compound	space group	system	method	result	experiment
CdVO3	Cmmm	-	revTPSS	electron effective mass m* 0.84 mₑ	-
BeZnO2	P3m1	-1% uniaxial strain along [1-100]	PBE0@PBE	calculated band gap 4.67 eV	-
Ca₆SnGeO₂	No. 123	(001) plane strained biaxially by -1.2%	PBEsol	energy relative to the unstrained structure 2.649 meV/atom; direction-averaged in-plane stress σip (positive for tension) -1.738 GPa	-
PbSnTe₂	No. 166	-	PBE	a-axis lattice constant 4.587 Å; c lattice constant 22.50 Å; density ρ 7.059 g/cm3; average nearest-neighbour interatomic distance 3.228 Å	-
SnMnO₃	No. 148	fixed CoMnO₃ cell	LDA	total magnetic moment per atom 0.41 Bohr magnetons per atom	-
Al4TeSeS2	P3m1	-	SevenNet-l3i5+D3(BJ) (machine-learned potential)	mean atomic volume 24.8 Å³/atom	-
Sc₂Ge₂S₅	No. 164	-	r2SCAN+rVV10	direction-averaged hole mass mh (harmonic mean) 0.404 mₑ	-
rutile niobium(IV) oxide	-	-	PBE	mean atomic volume 12.0 Å³/atom	NbO2 (I41/a): volume = 11.72 Å³/atom (diffraction)